| formula | symmetry | case | method | average volume per atom [A^3/atom] | measured |
|---|---|---|---|---|---|
| ScAlO3 | No. 167 | at 2 GPa | PET-MAD-S 1.6 (machine-learned potential) | 9 | ScAlO3 (Pnma) at ambient pressure: volume = 9.30 Å³/atom (283 K, diffraction) |
| Fe2CoNi9 | No. 65 | - | DFT-PBEsol | 11 | - |
| WMo2VS8 | No. 25 | - | PBE+D3(BJ) | 17 | - |
| Hf4Sn3 | No. 191 | - | PET-OMat-S (machine-learned potential) | 22 | - |